Simulation summary

formula & space group & case & method & remark & result & experimental value \\
\hline
CdZnTe2 & P-4m2 & - & DFT (PBE) & - & calculated smallest direct gap 0.718 eV & - \\
Co2FeAl & P4/mmm & - & DFT (PBE) & - & a 2.869 angstrom; lattice parameter c 5.692 angstrom; density 7.115 g/cc; average distance from each atom to its closest neighbor 2.465 angstrom & - \\
alpha-GaPO4 & P3121 & +4.5% shear strain between [1-100] and [0001] & r2SCANh & - & calculated smallest direct gap 6.124 eV & unstrained GaPO4 (P3121): band gap 7.1 eV \\
Cr2TeO6 & P42/mnm & +0.75% biaxial strain in the (001) plane & DFT (PBE) & not the ground state & volume 10.9 Å^3/atom & unstrained Cr2TeO6 (P42/mnm): volume 10.35 Å³/atom (diffraction) \\
AgNaCl2 & No. 166 & - & DFT (PBEsol) & - & lowest optical phonon frequency at Γ (imaginary shown as negative) 86.29 cm-1; average ε_∞ 3.572; direction-averaged n(0) 1.890; Δn (n_e − n_o) -0.080 & - \\
Mo2S3Se & - & 2D sheet, biaxially strained in plane by +1% & DFT (PBE) & doubtful & ionization potential 5.94 eV & - \\
PbTi2NbO6 & No. 123 & - & DFT (PBEsol) & - & volume 11.4 Å^3/atom & - \\
copper chromium disulfide & No. 166 & [0001] axis strained uniaxially by -3% & DFT (PBEsol) & - & magnetic moment 0.00 μB/atom & - \\
tin disulfide & - & 2D sheet, biaxially strained in plane by +4% & DFT (PBEsol) & - & conduction band minimum below the vacuum level 5.39 eV & - \\
zinc sulfide & No. 186 & (11-20) plane strained biaxially by +0.8% & DFT (PBEsol) & - & volume 19.4 Å^3/atom & unstrained ZnS (16-layer polytype, P63mc): volume 19.78 Å³/atom (diffraction) \\
zinc selenide & No. 186 & keeping the ZnS lattice & GLLB-SC & - & calculated E_gap 2.97 eV & unstrained ZnSe (F-43m): band gap 2.7 eV (bulk) \\
In5GaBi6 & P-4m2 & -0.75% biaxial strain in the (100) plane & PET-OMAD-S (machine-learned potential) & - & volume 28.3 Å^3/atom & - \\
Fe3Pt4Ni5 & No. 47 & [001] axis strained uniaxially by +2.4% & r2SCAN meta-GGA & - & electronic DOS in a window of about ±0.4 eV centered on the Fermi energy 0.628 states/eV per atom; spin polarization near E_F -52.60 %; maximum atom-resolved spin moment 3.355 μB & - \\
YAl3Ga2N6 & No. 156 & - & PET-MAD-S 1.6 (machine-learned potential) & - & volume 9.6 Å^3/atom & - \\
TaWMo2Se8 & Pmm2 & +3% biaxial strain in the (010) plane, other dimensions held & PBE+D3(BJ) & - & average distance from each atom to its closest neighbor 2.562 angstrom; shortest center-to-vertex distance in the Ta coordination polyhedron 2.586 angstrom; maximum first-shell Ta–neighbour separation r_max 2.593 angstrom & - \\
BaSr2Sn3O9 & No. 164 & - & DFT (PBE) & doubtful: the gap is so narrow that the bands may be inverted & directional harmonic mean hole mass ⟨1/m_h*⟩⁻¹ 1.049 m_0 & - \\
Ni5CdO8 & No. 1 & - & PBE+U & - & maximum atom-resolved spin moment 1.820 μB & - \\
MgZn & No. 187 & - & PET-MAD-S 1.6 (machine-learned potential) & without LO-TO splitting & highest-frequency Γ mode without LO–TO splitting 259 cm-1 & - \\
MnGeSe3 & No. 146 & - & DFT (PBEsol) & not the ground state & calculated E_gap 0.00 eV & - \\
Zr3TiS8 & No. 38 & at p = 4.5 GPa & DFT (PBE) & - & calculated E_gap 0.48 eV & - \\
CuTiN2 & P63/mmc & - & DFT (PBEsol) & - & a 2.970 angstrom; lattice parameter c 9.860 angstrom; density 6.146 g/cc; average distance from each atom to its closest neighbor 2.090 angstrom & - \\
MnFePdNi5 & No. 123 & (001) plane strained biaxially by -0.75% & DFT (PBEsol) & - & lattice strain perpendicular to the (001) planes 0.869 % & - \\
Ti2Ru3RhAl2 & P4/mmm & -1% biaxial strain in the (001) plane & DFT (PBEsol) & - & calculated E_gap 0.00 eV & - \\
RbNaAu6S4 & No. 8 & - & DFT (PBE) & - & formation energy from the elements -0.29 eV/atom & - \\